Computed values

Task: estimate the DFT (PBEsol) result for Pb2CoPtO6 in R-3.
Answer: net magnetic moment 0.0 μB per atom

Q: What does TPSS give for ordered Hf0.5Ti0.5F3 in Fm-3m?
A: The net magnetic moment is 0.2 μB per atom.

Task: estimate the MGGAC result for AgEuSF in P4/nmm.
Answer: net magnetic moment 1.7 μB per atom

Task: estimate the r2SCAN meta-GGA result for Ni6Mn2Co in C2/m.
Answer: net magnetic moment 1.4 μB per atom

Task: estimate the BLYP result for MgMn3Te4 in P-43m (remark: not the ground state).
Answer: net magnetic moment 1.9 μB per atom

Q: What does r2SCAN meta-GGA give for Cr8Co in I4/mmm (-2.4% uniaxial strain along [100])?
A: The net magnetic moment is 0.4 μB per atom.

Task: estimate the r2SCAN meta-GGA result for Co6Ge5Al in Cmmm.
Answer: net magnetic moment 0.4 μB per atom

Task: estimate the r2SCAN meta-GGA result for PtTbC2 in Amm2 (+2% [100] uniaxial strain) (remark: doubtful: the cells may be in different spin or electronic states, so their differences needn't come from the stated change).
Answer: net magnetic moment 1.5 μB per atom

Q: What does HSE06 hybrid DFT give for FeAg12In3 in P4/mmm?
A: The net magnetic moment is 0.2 μB per atom.

Q: What does HSE06+D3(BJ) give for Zr2VS2Se4 in P3m1?
A: The net magnetic moment is 0.1 μB per atom.

Task: estimate the rMS-RPBEl result for Fe2CrTiTa4 in P4/mmm.
Answer: net magnetic moment 0.1 μB per atom

Q: What does DFT (PBEsol) give for Pt5Cr in P4/mmm (-0.5% (001) biaxial strain)?
A: The net magnetic moment is 0.1 μB per atom.

Task: estimate the HSE06 hybrid DFT result for PtVNb2 in P42/mmc (magnetic moments reversed on every other (001) plane).
Answer: net magnetic moment 0.0 μB per atom

Task: estimate the r2SCAN meta-GGA result for CoPt12Ni3 in P4/mmm (on the lattice of CoPt12Pd3).
Answer: net magnetic moment 0.5 μB per atom

Q: What does CAM-B3LYP give for Gd2S2Te in P-3m1?
A: The net magnetic moment is 2.8 μB per atom.

Q: What does r2SCAN+rVV10 give for HfFePd6 in P4/mmm (-2.4% biaxial strain in the (001) plane, other dimensions held)?
A: The net magnetic moment is 0.6 μB per atom.

Task: estimate the HSE06 hybrid DFT result for CrB-type MnB.
Answer: net magnetic moment 1.2 μB per atom
As measured, it has a saturation moment per atom of 0.77 μB (10 K, vibrating-sample magnetometry).

Q: What does rMS-RPBEl give for BaMn2PBi in I4mm (remark: not the ground state)?
A: The net magnetic moment is 0.9 μB per atom.

Task: estimate the DFT (PBEsol) result for U3Sb4 in I-43d (+2.4% biaxial strain in the (111) plane).
Answer: net magnetic moment 0.9 μB per atom
Measurements on unstrained U3Sb4 (Th3P4 type, I-43d) find a saturation moment per atom of 0.669 μB.

Q: What does BEEF-vdW give for Ni3Pd4Co2 in C2/m?
A: The net magnetic moment is 0.8 μB per atom.

Task: estimate the HSE06 hybrid DFT result for MnAg2SiSSe3 in Cm.
Answer: net magnetic moment 0.6 μB per atom

Task: estimate the BEEF-vdW result for CrFe2Ru in I-4m2 (remark: doubtful).
Answer: net magnetic moment 0.6 μB per atom

Task: estimate the DFT (PBEsol) result for CoPt3Ni12 in P4/mmm.
Answer: net magnetic moment 0.7 μB per atom

Task: estimate the DFT (PBEsol) result for Hf4FeIr3 in I4/mmm.
Answer: net magnetic moment 0.1 μB per atom

Task: estimate the AM05 result for Sn2Mn in I4/mcm (120° magnetic spiral).
Answer: net magnetic moment 0.0 μB per atom

Task: estimate the TM result for Al8Fe4La in I4/mmm (-1.5% (001) biaxial strain).
Answer: net magnetic moment 0.4 μB per atom

Task: estimate the SCAN+rVV10 result for Ga2AgCo4Fe in P4/mmm.
Answer: net magnetic moment 0.9 μB per atom

Q: What does r2SCAN meta-GGA give for GdH3 in P63/mmc?
A: The net magnetic moment is 1.8 μB per atom.

Task: estimate the mBEEF result for Co5MoTa6 in Immm (remark: not the ground state).
Answer: net magnetic moment 0.7 μB per atom

Q: What does r2SCAN meta-GGA give for Ni3Pt5Co2 in C2/m (+0.8% (001) biaxial strain)?
A: The net magnetic moment is 0.9 μB per atom.

Task: estimate the DFT (PBEsol) result for Fe14CoNi in I4/mmm (+2% biaxial strain in the (001) plane, other dimensions held).
Answer: net magnetic moment 2.3 μB per atom

Task: estimate the HSE06 hybrid DFT result for SrReTeO6 in P312.
Answer: net magnetic moment 0.1 μB per atom